Simulation summary

Within SCAN+rVV10, tetragonal strontium hafnate (space group I4/mcm) (uniaxially strained by -0.75% along [110]) is found to have a calculated bandgap energy of 4.61 eV. When unstrained SrHfO3 (cubic perovskite, Pm-3m) is measured, the band gap is 6.1 eV. Within PBEsol0, β-magnesium molybdate is found to have a calculated bandgap energy of 6.09 eV. Experiment gives MgMoO4 (C2/m) an optical gap of 4.97 eV (the energy at which the edge's Urbach tails converge, from 100 to 500 K, by optical absorption, on a single crystal). WMoSi3C5 (space group R3m) ((0001)-plane biaxial strain: -4.5%) was studied in vdW-DF-cx, where its calculated bandgap energy equals 0.00 eV. Within HSE12s, MnFe4Pt3Pd4 (space group Pmmm) (+1.5% [100]/[010] shear strain) (remark: not the ground state) is found to have a calculated bandgap energy of 0.00 eV. Within HSE06 hybrid DFT, ScIn3C3 (space group P63/mmc) is found to have a calculated bandgap energy of 1.11 eV. Within PBEsol0, Ag2HgSnSTe3 (space group Cm) (+1.6% biaxial strain in the (010) plane, other dimensions held) is found to have a calculated bandgap energy of 0.88 eV. Within HSE06 hybrid DFT, MnRh2SeO8 (space group P2/m) is found to have a calculated bandgap energy of 0.00 eV. CsNaBi3 (space group Fmmm) was studied in optB86b-vdW, where its calculated bandgap energy equals 0.00 eV. LuSe5 (space group Cmcm) (+3% (010) biaxial strain, out-of-plane dimension fixed) was studied in rev-vdW-DF2, where its calculated bandgap energy equals 0.00 eV. ZGP (ZnGeP2) (space group Pmn21) was studied in HSE06 hybrid DFT, where its calculated bandgap energy equals 0.63 eV. When ZnGeP2 (chalcopyrite, I-42d) is measured, the band gap is 2.2 eV (0 K, direct). Within DFT (PBEsol), V5RhSi2 (space group P-4m2) is found to have a calculated bandgap energy of 0.00 eV. Within HSE06+D3(BJ), C4H4GaI3N2 (space group P-1) is found to have a calculated bandgap energy of 3.32 eV.